First-principles data

We ran rigid-ion Morse (force field) on Ba₄Si₃GeO₁₂ in P1, triclinic and found that its cell volume per atom is 16.8 Å³ per atom. We ran LDA on the (0001) t-tellurium surface (t_film = 9.9 Å) and found that its vacuum work function is 4.61 eV. When Te (A8, P3121) is measured, the work function is 4.76 eV (photoelectric). We ran PBE on the (001) ruthenium dioxide surface in P4₂/mnm, tetragonal (t_film = 7.7 Å) and found that its vacuum work function is 4.30 eV. Measurements on RuO2 (P42/mnm) find a work function of 4.95 eV (uniformly oxidised above 600 C). We ran PBEsol on the (111) cubic silver oxide surface (t_film = 5.4 Å) and found that its ionization potential is 5.40 eV. When the neutral fluorine vacancy (V_F) (3-fold site) in magnesium fluoride in Imma, orthorhombic (supercell of 24 atoms, under fluorine-rich conditions) is calculated with PBE, the formation energy is 6.60 eV. We ran PBEsol on the (11-20) surface of In2PSb in R3m (8.9 Å film) and found that its calculated minimum vertical band gap is 0.990 eV. When the (11-20) InGaMgO₄ surface in R3m, rhombohedral (t_film = 6.8 Å) is calculated with PBE, the surface energy is 1.06 J/m^2. We ran PET-OMAD-S (machine-learned potential) on Ti₈V₂C₃N₃ in P3m1, trigonal and found that its bulk modulus B is 190 GPa. We ran PBEsol on the (11-20) Ti₂InC surface in P6₃/mmc, hexagonal (t_film = 6.2 Å) and found that its vacuum work function is 3.56 eV. We ran RPBE+D3 on the (110) tin disulfide surface in I-42d, tetragonal (t_film = 7.6 Å) and found that its ionization potential is 6.12 eV. Measurements on SnS2 (P-3m1) find an ionisation energy of 6.44 eV (single crystal, 300 K, slight surface contamination, possible band bending, XPS). When CsReN₂F₂ in C2/c, monoclinic is calculated with PBEsol, the shortest interatomic distance d_min is 1.736 angstrom. We ran PBE on the (010) titanium monosilicide surface in Cmmm, orthorhombic (t_film = 10.3 Å) and found that its average DOS within approximately ±0.2 eV of the Fermi level is 0.726 states/eV per atom. We ran optB88-vdW on a nanosheet of rhombohedral tungsten disulfide (1 monolayer) and found that its electron affinity χ is 4.21 eV. We ran PBE on Zn substituting for Ga in GaP in R3m (under +1.6% of biaxial strain in the (111) plane, 1 in 16) and found that its unit-cell edge length a is 3.954 angstrom, its c is 9.459 angstrom, its ⟨dNN⟩ (dopant site, 4-fold coordination) is 2.393 angstrom and its relative variation of the volume per atom is -0.143 %. When Au substituting for Cd in hcp Cd in P63/mmc (1 in 36) is calculated with PBE (remark: doubtful: it includes the strain energy of another functional's geometry), the substitution energy is -0.36 eV. We ran PET-OMat-S (machine-learned potential) on Sr4ZrTiMn2O12 in I4/mmm (remark: not the ground state) and found that its cell volume per atom is 12.6 Å³ per atom. When a vanadium substitutional on tungsten (site 1 of 2) in TaW₂ReSe₈ in Pmm2, orthorhombic (substitution level 1/4) is calculated with PBE (remark: doubtful: it includes the strain energy of another functional's geometry), the substitution energy is -0.62 eV. We ran PBE on the (11-20) WZ indium arsenide surface (t_film = 4.4 Å) and found that its surface energy is 0.34 J/m^2. As measured, InAs (F-43m) has a surface energy of 0.43 J/m² (single crystal, (110) face, indentation). We ran PBEsol+D3 on Al4In2As5P in Cm (remark: doubtful: it includes the strain energy of another functional's geometry) and found that its In₆As₅P–Al₆As₅P mixing energy (Cm endmembers as reference) is 0.258 meV atom⁻¹. When the (100) ordered TaAs₀.₅P₀.₅ surface in Imm2, orthorhombic (t_film = 6.7 Å) is calculated with PBEsol, the calculated band gap is 0.00 eV. We ran PBE on the (100) Ta₄WC₅ surface in I4/m, tetragonal (t_film = 10.6 Å) and found that its vacuum work function is 3.90 eV. We ran HSE06 on InSbSe₃ in R3m, rhombohedral and found that its calculated band gap is 0.55 eV. Experimentally, InSbSe3 (Pnma) has a band gap of 0.92 eV (optical measurement). We ran MACE-MPA-0+D3(BJ) (machine-learned potential) on an oxygen substitutional on nitrogen (O_N) in strontium nitride bromide in R-3m, rhombohedral (substitution level 1/7) and found that its substitution energy is -3.25 eV. We ran r2SCAN on FeAs₄ in C2/c, monoclinic (remark: doubtful: it includes the strain energy of another functional's geometry) and found that its E_f is -0.08 eV per atom. When Tl2SnCl6 in I4/mmm is calculated with PBEsol, the calculated band gap is 2.27 eV. When ordered NaBr₀.₅Cl₀.₅ in P4/mmm, tetragonal is calculated with PBEsol, the density ρ is 2.795 g/cm3, the average nearest-neighbor distance ⟨dNN⟩ is 2.881 angstrom, the average distance between Cl and its 6 nearest neighbours is 2.883 angstrom and the average distance between Br and its 6 nearest neighbours is 2.883 angstrom. When the (110) CsCl-type nickel monoaluminide surface (t_film = 8.1 Å) is calculated with PBEsol, the average nearest-neighbor distance ⟨dNN⟩ is 2.429 angstrom, the film thickness (nucleus to nucleus) is 6.221 angstrom and the shortest interatomic distance d_min is 2.385 angstrom. We ran HSE06 on a silicon substitutional on bismuth (Si_Bi) in a sheet of bismuth telluride (7.14% Si doping) and found that its electron affinity χ is 4.83 eV. When P substituting for O (6-fold site) in Mg2H2O3 in P-3m1 (1 in 12) is calculated with rev-vdW-DF2 (remark: doubtful), the cell spin magnetic moment is 0.001 Bohr magnetons and the largest on-site spin moment is 0.000 Bohr magnetons. When a nanosheet of niobium disulfide in R-3m, rhombohedral (thickness of 2 layers) is calculated with PBE+D3(BJ), the average nearest-neighbor distance ⟨dNN⟩ is 2.469 angstrom, the vertical height h between the lowest and highest atoms is 9.079 angstrom and the average spacing between adjacent layers is 5.971 angstrom. We ran r2SCAN on a neutral H interstitial in ScAlN2 in R-3m (28-atom cell, from the pure elements) (remark: doubtful: it includes the strain energy of another functional's geometry) and found that its formation energy is 2.36 eV. We ran LDA on Ti substituting for Sb (site 1 of 3) in a sheet of BiSb3Se6 (1 in 6) (remark: doubtful: it includes the strain energy of another functional's geometry) and found that its substitution energy is -1.76 eV.